According to PW91, the (110) orthorhombic TiNbGe4 surface (F222) (t_film = 8.6 Å) has a workfunction of 4.1 eV.
At the DFT (PBE) level, the (0001) layered hexagonal aluminum nitride surface (P6_3/mmc) (t_film = 6.3 Å) shows an ionization potential of 5.4 eV. Measurements on AlN (P63mc) find an ionisation energy of 9.5 eV (air-exposed epitaxial film, unchanged after sputter and anneal, synchrotron ARUPS).
At the DFT-LDA level, the (111) surface of Na2O (Fm-3m) (12.8 Å film) shows an ionization potential of 3.4 eV.
At the r2SCAN meta-GGA level, a Br(N) center in rock-salt thorium mononitride (Fm-3m) (on 1 of 16 sublattice sites) shows a D(E) averaged from about 0.4 eV below to about 0.4 eV above E_F of 0.424 states/eV per atom.
According to r2SCAN+D3(BJ), the (11-20) hexagonal ScY2AlO6 surface (P-6m2) (t_film = 5.3 Å) has an ionization potential of 5.0 eV.
At the DFT (PBE) level, an ultrathin sheet of BiSbSeS2 shows a conduction band minimum below the vacuum level of 5.1 eV.
According to HSE06@PBE, the (110) orthorhombic InGa2P3 surface (Cmc2_1) (t_film = 3.9 Å) has an ionization potential of 6.1 eV.
At the DFT (PBEsol) level, the (100) monoclinic ZrTa4C5 surface (C2/m) (t_film = 4.6 Å) shows a specific surface energy of 4.1 J/m2.
At the DFT-LDA level, orthorhombic ordered AlP0.75Sb0.25 (Pmm2) shows a formation energy from the elements of -0.5 eV atom⁻¹.
At the RPBE level, orthorhombic LaY2AlO6 (Cmc2_1) (remark: doubtful: it includes the strain energy of another functional's geometry) shows an enthalpy of mixing ΔH_mix from the Cmc21 end members La3AlO6 and Y3AlO6 of 7.910 meV/atom.
At the DFT (PBEsol) level, the (11-20) rhombohedral Li2Ag surface (R3m) (t_film = 7.4 Å) shows a workfunction of 2.9 eV.
At the r2SCAN meta-GGA level, monoclinic VRu2IrO8 (Pm) (remark: doubtful: it includes the strain energy of another functional's geometry) shows a formation energy from the elements of -1.5 eV atom⁻¹.
According to PET-OMAD-S (machine-learned potential), an Al(Cd) center (next to 3 Se and 1 Te) in rhombohedral ordered CdS0.25Se0.25Te0.5 (R3m) (on 1 of 16 sublattice sites) has a substitutional energy of 0.1 eV.
According to DFT-LDA, the (110) tetragonal Ti2NbN3 surface (I4/mmm) (t_film = 4.3 Å) has a workfunction of 2.8 eV.
At the HSE06 hybrid DFT level, orthorhombic Y4O4TeSe (Cmmm) shows a calculated electronic band gap of 2.3 eV.
According to DFT-LDA, the (100) orthorhombic ZrPtSi2 surface (Pmn2_1) (t_film = 8.1 Å) has a workfunction of 4.4 eV.
According to DFT (PBEsol), orthorhombic ordered In0.5Ga0.5S (Pmn2_1) has a length of lattice vector a of 3.773 Å, a b-axis length of 4.464 Å and a c-axis lattice parameter of 10.14 Å.
According to HSE06@PBE, the (010) orthorhombic TlGaAlP3 surface (Imm2) (t_film = 6.0 Å) has an ionization potential of 5.5 eV.
According to MACE-MPA-0+D3(BJ) (machine-learned potential), rhombohedral ScLaBiAlO6 (R3) has an incompressibility of 145 GPa.
At the revPBE level, L12 TiZn3 shows a volume per atom of 15 Å3/atom. In experiments on TiZn3 (Pm-3m), the volume is 15.20 Å³/atom (diffraction).
At the DFT-LDA level, an Al(Hg) center in tetragonal Cd2HgS3 (I-4m2) (on 1 of 5 sublattice sites) shows a calculated width of the largest electronic gap close to E_F of 0.619 eV and a calculated energy gap between occupied and unoccupied states of 0.000 eV.
At the HSE06 hybrid DFT level, Ti3VO8 (Cm) shows a maximum spin magnetic moment on a single atom of 0.750 μ_B.
According to r2SCAN meta-GGA, CaCl2 (Fm-3m) has a length of lattice vector a of 6.702 Å.
According to DFT (PBEsol), orthorhombic NbWO4 (Cmmm) has a D(E) averaged from about 0.2 eV below to about 0.2 eV above E_F of 0.484 states/eV per atom, an arithmetic mean of the Voigt and Reuss shear moduli of 125.1 GPa, a Young's modulus (Voigt–Reuss–Hill average) of 326.4 GPa, a Poisson's ratio (Hill) of 0.305, an isotropic aggregate V_P of 7.308 km/s and a S-wave velocity of the polycrystalline material of 3.871 km/s.
At the DFT (PBE) level, the (11-20) surface of Na6SiTe (P-6m2) (5.3 Å film) shows a conduction band minimum below the vacuum level of 1.7 eV.
According to HSE06@PBE, an ultrathin sheet of trigonal ordered HfS0.5Se1.5 (P-3m1) (1-layer-thick film) has an ionization potential of 6.2 eV.
According to DFT (PBE), the (001) surface of LaAsO3 (P21/m) (6.1 Å film) has a calculated lowest direct bandgap of 3.140 eV.
At the r2SCAN meta-GGA level, Ga3Al2As4P (Cm) (remark: doubtful: it includes the strain energy of another functional's geometry) shows an enthalpy of mixing ΔH_mix from the Cm end members Ga3Al2P5 and Ga3Al2As5 of 5.375 meV/atom.
According to r2SCAN meta-GGA, monoclinic Ga6P3Sb2As (C2) has a calculated lowest direct bandgap of 0.770 eV.
At the DFT (PBE) level, the (110) zinc-blende cadmium sulfide surface (F-43m) (t_film = 16.8 Å) shows a specific surface energy of 0.4 J/m2.
At the PET-OMat-S+D3(BJ) (machine-learned potential) level, the (100) orthorhombic ordered CdSe0.6Te0.4 surface (Imm2) (t_film = 6.8 Å) shows a specific surface energy of 0.4 J/m2.
According to DFT (PBE), a F(O) center (3-fold site) in monoclinic sodium bismuth titanate (C2/m) (on 1 of 18 sublattice sites) has a length of lattice vector a of 10.99 Å, a b-axis length of 5.433 Å, a c-axis lattice parameter of 5.772 Å, an average of the 2 shortest interatomic distances from the doping site of 2.096 Å and a change in average atomic volume of 2.854 %.